* monoclinic As2AlN3 (Cm): PBEsol average distance from the As site to its 4 nearest neighbors 2.194 Å
* AlB2-type WB2 (P6/mmm): PET-OMat-S (machine-learned potential) volume per atom 8.9 Å^3/atom; vs experiment: volume 8.03 Å³/atom (diffraction)
* In2Al3PAs4 (Imm2): PBEsol bulk elastic modulus 68 GPa
* monoclinic Rb4Te3Se (Pm), +3% (001) biaxial strain, out-of-plane dimension fixed: rMS-RPBEl electron effective mass 0.98 m₀
* tetragonal La2Fe2O3S2 (I4/mmm), uniaxial strain ∥ [110]: +1.2%: PBEsol N(E) within ~0.2 eV of EF 0.491 states/eV per atom, near-EF spin polarization -40.82 %, highest spin moment of any atom 3.071 μ_B, ΔE vs. the undeformed cell 1.002 meV atom⁻¹, σ (uniaxial, tension positive) 1.913 GPa; vs experiment: unstrained La2Fe2O3S2 (anti-Sr2MnO2Mn2Sb2 type, tetragonal, I4/mmm): ordered moment 3.3 μB (for Fe, 1.8 K, neutron powder diffraction)
* monoclinic Mn2Ir (C2/m), at 6 GPa: BEEF-vdW N(E) within ~0.2 eV of EF 1.009 states/eV per atom
* rhombohedral Na2RuBr6 (R-3): r2SCAN+rVV10 volumetric mass density 4.251 g/cm^3, average nearest-neighbour interatomic distance 2.587 Å, a 6.977 Å, cell length c 17.41 Å, average distance from the Na site to its 6 nearest neighbors 2.930 Å
* TaIrNi2 (P4/mmm), on the lattice of TaCoNi2: PBEsol bulk elastic modulus 417 GPa
* hexagonal Mn3Co (P6_3/mmc): PBEsol+DMFT largest persistent d-electron local moment in the paramagnet 0.346 μ_B, max. instantaneous d moment 2.054 μ_B, quasiparticle mass renormalisation 1.483
* Sc5Ag4Al (P4/mmm): r2SCAN volumetric mass density 5.723 g/cm^3, average nearest-neighbour interatomic distance 2.939 Å, a 3.389 Å, cell length c 17.26 Å, average distance from the Al site to its 8 nearest neighbors 2.948 Å
* monoclinic InGaAl3Sb5 (Cm): r2SCAN+rVV10 (remark: doubtful) electron effective mass 0.17 m₀
* tetragonal Ba2GaNbO6 (P4/mmm), uniaxial strain ∥ [100]: -1.6%: PBEsol (remark: doubtful) harmonic mean of the directional hole effective masses 1.447 m₀
* CsRbI2O6 (Pm): MACE-MPA-0+D3(BJ) (machine-learned potential) ΔEf -1.30 eV per atom
* hexagonal boron nitride (BN) (P-6m2), +3% axial strain along [1-100] at fixed cross-section: LDA (remark: doubtful) harmonic mean of the directional hole effective masses 1.281 m₀
* orthorhombic ZrTaAg8 (Cmmm): LDA calculated E_gap 0.00 eV
* trigonal VSn2Pt2Se10 (P-3m1): rev-vdW-DF2 net magnetic moment μ 0.08 Bohr magnetons per atom
* monoclinic C6HBr2N3O6 (C2): r2SCAN+D3(BJ) ΔEf -0.06 eV per atom
* orthorhombic ScGa2AlN4 (Pmm2): PBEsol volume per atom 11.8 Å^3/atom
* Mo2SnC (R3m): PBEsol N(E) within ~0.2 eV of EF 0.679 states/eV per atom, average vF 4.110 10⁵ m/s
* hexagonal K4Na2SbBi (P-6m2), uniaxial strain ∥ [1-100]: -3.6%: evGW0@r2SCAN calculated minimum direct band gap 0.834 eV
* monoclinic BaAg2GeSSe3 (Cm): MACE-MPA-0 (machine-learned potential) ΔEf -0.73 eV per atom
* Ba2Ag4Sn3P (P-4m2): PET-OMAD-S (machine-learned potential) Hill-averaged shear modulus GH 11.21 GPa, VRH Young's modulus 31.66 GPa, c11 85.44 GPa, c12 42.05 GPa, c13 50.49 GPa, c33 84.18 GPa
* SiS2 (I4/mcm): HSEsol calculated minimum direct band gap 4.112 eV, harmonic mean of the directional hole effective masses 1.993 m₀
* orthorhombic MgNi2O3 (Immm): PBEsol+DMFT largest persistent d-electron local moment in the paramagnet 1.885 μ_B, max. instantaneous d moment 1.913 μ_B
* tetragonal Sc2Cd (I4/mmm): r2SCAN calculated E_gap 0.00 eV
* rhombohedral Zr2IrRu3 (R-3m), +0.75% (0001) biaxial strain: PET-OMAD-S (machine-learned potential) volume per atom 16.3 Å^3/atom
* Ta5W2 (C2/m): MACE-MPA-0 (machine-learned potential) (remark: without LO-TO splitting) maximum zone-center phonon frequency (no LO-TO splitting) 168 cm-1
* rhombohedral Rb2KAu3Bi2 (R-3m): PBEsol electron effective mass 0.23 m₀
* triclinic Li2HPS4 (P1): PBEsol volume per atom 18.1 Å^3/atom
* triclinic C6H8O4 (P1): DD-r2SCANH calculated E_gap 7.06 eV
* tetragonal K3InF6 (I4/m): PBEsol+D3(BJ) volume per atom 16.9 Å^3/atom; vs experiment: K3InF6 (Fd-3): volume 17.36 Å³/atom (diffraction)
* tetragonal Mg3Cu4In (I4/mmm): PBEsol (remark: without LO-TO splitting) maximum zone-center phonon frequency (no LO-TO splitting) 291 cm-1